Simulation summary

According to DD-r²SCANH, H6 Mg2 Sr1 (space group P4/mmm) (external pressure of 16 GPa) has a calculated Eg^dir of 4.837 eV.

According to HSE06, Li1 Pt1 Sn1 Y1 (space group F-43m) has a calculated Eg^dir of 1.636 eV.

At the LDA level, rock-salt zinc(II) oxide (space group Fm-3m) shows a calculated Eg^dir of 2.728 eV. Experimentally, ZnO (adamantine, P63mc) has a band gap of 3.3 eV (300 K).

At the HSE06 level, sodium bismuth disulfide (space group Pm) shows a calculated Eg^dir of 0.665 eV. Experiment gives NaBiS2 (alloy, Fm-3m) a band gap of 1.4 eV (nanostructure, optical absorption).